First-principles data

| crystal | space group | system | method | V/N [Å3/atom] | expt. |
|---|---|---|---|---|---|
| orthorhombic HgInGaSe$_{4}$ | #39 | - | PET-OMat-S (machine-learned potential) | 28.6 | - |
| InVC2 | P63mc | - | PET-OMAD-S (machine-learned potential) | 13.6 | - |
| MoP | P63/mmc | -1.5% biaxial strain in the (10-10) plane | PET-MAD-S 1.6 (machine-learned potential) | 14.1 | unstrained MoP (P-6m2): volume = 14.35 Å³/atom (diffraction) |
| orthorhombic MnTiO$_{2}$Br$_{2}$ | #25 | - | DFT-LDA | 17.6 | - |